ZrVN2 (I41/amd), Cr substituting for V, 1 in 8 | r2SCAN (remark: not the ground state) | ΔE_sub: 0.79 eV
ScIn2Al3N6 (Cm) | r2SCAN | calculated largest eigenvalue gap in the neighborhood of the Fermi level: 2.185 eV | calculated energy gap between occupied and unoccupied states: 2.185 eV
ordered Ga0.875Al0.125As (R3), In replacing Ga (site 3 of 3), 1 in 14 | ωB97X (remark: doubtful: the run may have ended in a false, metastable or unconverged electronic or spin state) | calculated largest eigenvalue gap in the neighborhood of the Fermi level: 3.561 eV | calculated energy gap between occupied and unoccupied states: 3.561 eV
PdNiAuIn2 (P3m1), neutral Au-on-Ni antisite (next to 1 Au, 7 In and 3 Ni), 30-atom cell | HSE06 | DOS within ~0.4 eV of EF: 0.339 states/eV per atom
Ba2WInO6 (Fm-3m), La replacing Ba, 1 in 8 | r2SCAN+D3(BJ)-ATM | ΔE_sub: 0.59 eV
SnGe5Si2 (P3m1), As substituting for Si (site 3 of 4), 25% As | HSE03 | DOS within ~0.4 eV of EF: 0.142 states/eV per atom
Hf3MoRu2 (P4/mmm) | r2SCAN+SOC (remark: doubtful: it includes the strain energy of another functional's geometry) | heat of formation: -0.57 eV/atom
BaSr2Zn (P4mm), neutral vacancy on the Sr sublattice (12-fold site), 32-atom cell, from the pure elements | r2SCAN | defect formation enthalpy ΔHf: 0.94 eV
(11-20)-oriented Hf4Sb2AsP surface (P-3m1), 5.7 Å film | HISS | work function φ: 4.10 eV
InGaAl2N4 (Amm2), O replacing N (next to 2 Al and 2 Ga), 1 in 32 | PBEsol | calculated largest eigenvalue gap in the neighborhood of the Fermi level: 1.455 eV | calculated energy gap between occupied and unoccupied states: 0.000 eV
SrCuSi2 (P21/m) | r2SCAN (remark: doubtful: this method may have relaxed the cell to another structure than the given one) | volume: 19.2 Å3/atom
(001)-oriented LaAuS2 surface (Pmma), 5.8 Å film | PBEsol | E_surf: 0.28 J/m2
WN2 (Fd-3m), As substituting for N, 1 in 16 | MS0 | calculated energy gap between occupied and unoccupied states: 0.058 eV
Sr2AgBi (Fm-3m) | PBEsol | calculated energy gap between occupied and unoccupied states: 0.055 eV
In2Ga2AsSb3 (P3m1), (11-20) surface, 8.8 Å film | r2SCAN+D3(BJ) | calculated Eg: 1.22 eV
Rh4CuAl3 (Pmmm), neutral Cu-on-Rh antisite defect (next to 4 Al and 4 Cu), 32-atom cell, from the pure elements | r2SCAN+SOC | defect formation enthalpy ΔHf: 0.78 eV
(10-10)-oriented Co5Pd surface (P-3m1), 6.6 Å film | HSE06 (remark: doubtful: the cells may be in different spin or electronic states, so their differences needn't come from the stated change) | work function φ: 4.36 eV
HfPdIn (P31m), Hg substituting for In, 1 in 9 | OFR2 (remark: doubtful: it includes the strain energy of another functional's geometry) | ΔE_sub: 0.34 eV
SrLa2Sn2 (P4/mbm) | PBEsol | volume: 32.9 Å3/atom
RbO8 (P4/mmm), neutral interstitial Rb, 36-atom cell | r2SCAN+D3(BJ) | largest displacement of a host atom: 0.141 Å
ordered GaP0.25Sb0.75 (P-43m) | r2SCAN | heat of formation: -0.25 eV/atom
W (Im-3m), Sn substituting for W, 1 in 54 | SevenNet-0 (machine-learned potential) | ΔE_sub: 1.02 eV
Li2RaGeSe4 (I-42m) | HSE06 | calculated largest eigenvalue gap in the neighborhood of the Fermi level: 2.440 eV | calculated energy gap between occupied and unoccupied states: 2.440 eV
MnIrCoAl (F-43m) | HSE06 | magnetic moment per atom: 1.22 μB per atom
(100)-oriented Nb2Fe surface (I4/mmm), 6.2 Å film | N12 (remark: doubtful: it includes the strain energy of another functional's geometry) | E_surf: 2.83 J/m2
Al2SeSTe (Cc) | PBEsol | heat of formation: -0.77 eV/atom
(001)-oriented VAu8 surface (I4/mmm), 6.0 Å film | r2SCAN (remark: not the ground state) | work function φ: 4.96 eV
(11-20)-oriented TaVMoC2 surface (R3m), 9.1 Å film | r2SCAN+SOC | work function φ: 3.87 eV
Nb3Si2 (P4/mbm), (100) surface, 16.8 Å film | LDA | work function φ: 4.53 eV
Rh2O3(II)-type In2O3 | SevenNet-0 (machine-learned potential) | heat of formation: -1.58 eV/atom [experiment: In2O3 (Ia-3): formation enthalpy -925.8 kJ/mol (298 K, Kubaschewski thermochemical tables)]
MoP (P3m1), W replacing Mo, 1 in 18 | PET-MAD-S 1.6 (machine-learned potential) | ΔE_sub: 0.59 eV
BeZnS2 (Pmn21) | r2SCAN (remark: doubtful) | hole eff. mass (directional harmonic avg.): 0.555 m0